Calculated properties

Q: What does DFT (PBEsol) give for RuWO5 in Amm2?
A: The cell volume per atom is 13 A^3/atom.

Experiment gives unstrained SiO2 (P3221) a volume of 12.55 Å³/atom (diffraction).
Q: What does Tersoff (force field) give for alpha-quartz SiO2 in P3221 (-1.5% biaxial strain in the (0001) plane)?
A: The cell volume per atom is 14 A^3/atom.

In the lab, unstrained GaN (P63mc) shows a highest zone-centre phonon of 692 cm⁻¹ (300 K, inelastic x-ray scattering).
Q: What does DFT (PBEsol) give for α-gallium nitride (+0.8% biaxial strain parallel to (11-20)) (remark: without LO-TO splitting)?
A: The highest Γ-point phonon frequency is 666 cm-1.

Q: What does BLYP give for V3AlC2 in P63/mmc (remark: doubtful: it includes the strain energy of another functional's geometry)?
A: The ΔHf is -0.6 eV atom⁻¹.